1. LaO6RuSrZn (#7): r2SCAN magnetic moment 0.0 μ_B/atom
2. B2Li2S5 (#63), (011)-oriented surface: r2SCAN surface energy σ 0.1 J/m²
3. TlZnF3 (Pm-3m): r2SCAN bulk modulus B0 87 GPa
4. chlorine(V) fluoride (#36): the RPA on formation and cohesion (on r2SCAN's orbitals) cohesive energy in the random-phase approximation 1.19 eV atom⁻¹, formation energy from exact exchange plus RPA correlation (EXX+RPA) -0.39 eV atom⁻¹
5. Mn2Ta (#194): r2SCAN ΔHf -0.1 eV atom⁻¹; vs measured: formation enthalpy -43 kJ/mol, or -0.15 eV per atom (give or take 0.026, by direct synthesis calorimetry)
6. Ag2AlBO4 (#82): AFQMC on cohesion (with the RPA's size correction) AFQMC cohesive energy 5.19 eV atom⁻¹, correlation fraction of the cohesive energy (E_coh^corr/E_coh) 35 %
7. MnSnF4 (P-1): r2SCAN+U crystal density 4.73 g/cm^3, E_compound − E_competing phases 18 meV/atom
8. Mg2SSe (#166): r2SCAN bulk modulus B0 72 GPa
9. CsCl-type yttrium monoantimonide: the RPA on formation and cohesion (on r2SCAN's orbitals) cohesive energy in the random-phase approximation 4.44 eV atom⁻¹, formation energy from exact exchange plus RPA correlation (EXX+RPA) -0.94 eV atom⁻¹; vs measured: YSb (Fm-3m): cohesive energy 911 kJ/mol (heats of formation), formation enthalpy -249.3 kJ/mol (powder, high-temperature direct synthesis calorimetry)
10. Al8Cr4Tb (#139): r2SCAN elastic shear modulus 86 GPa, elastic modulus 200 GPa
11. Al6Fe (#63), (221)-oriented surface, spin polarisation off: r2SCAN surface energy σ 1.3 J/m²
12. AuIn3Sr (#107): the RPA on the bulk modulus (on r2SCAN's orbitals) RPA bulk modulus 55 GPa
13. Bi6MoO12 (#148): r2SCAN ΔHf -1.5 eV atom⁻¹
14. W2Zr (#227), (111)-oriented surface: r2SCAN surface energy σ 3.2 J/m²
15. Bi2InSe4I (Cmcm), light: 638, lifetime: 1, gap: HSE06, bands: semilocal: a photovoltaic cell's simulation (drift-diffusion, with HSE06's gap and AMSET on r2SCAN's bands) power conversion efficiency under 638 nm laser illumination 32.8 %, open-circuit voltage under 638 nm laser illumination 0.95 V, Isc per watt of incident laser power at 638 nm 468 mA/W, fill factor (FF) under a 638 nm laser 74 %
16. Cl4HoNa (#2): r2SCAN+rVV10 (remark: 4f moments left out) magnetic moment 0.0 μ_B/atom
17. Hf2InMo (#123): r2SCAN atomic volume 20 Å³ per atom
18. lanthanum yttriate (#73): G0W0 from r2SCAN calculated direct–fundamental quasiparticle gap difference (G₀W₀, electron–hole interaction neglected) 0.00 eV
19. Ba4BiInO8 (Cmmm), (010) surface: r2SCAN ionization potential (IP) 3.7 eV
20. AlCo4Fe (#12), (101)-oriented surface: r2SCAN E_vac − EF 4.8 eV
21. O9SrV4 (#85): derived from the RPA on the spins' coupling (on r2SCAN+U's orbitals) EFM − E_AFM for the lowest antiparallel configuration (RPA) 8 meV per magnetic atom
22. Dy2Mo2O7 pyrochlore, u: 3.4, double counting: following, bands: pbesol, kelvin: 600: PBEsol+DMFT at 600 K with U = 3.4 eV, paramagnetic (remark: 4f levels left out; 4f moments left out) Eg (DMFT, paramagnetic) 0.0 eV, DFT+DMFT mass enhancement factor 3.95, Sommerfeld coefficient γ per formula unit from DMFT 123.3 mJ/(mol K²), maximum persistent local moment μ_loc (one Cartesian component, paramagnetic DMFT) 1.66 Bohr magnetons, largest instantaneous local magnetic moment along one axis from DMFT 2.14 Bohr magnetons; vs measured: Dy2Mo2O7 (Fd-3m): band gap 0.17 eV (single crystal, 10 K, optical conductivity)
23. NaP4N7 (C2/c): r2SCAN bulk modulus B0 116 GPa
24. Ca3N2 (C2/m): r2SCAN magnetic moment 0.0 μ_B/atom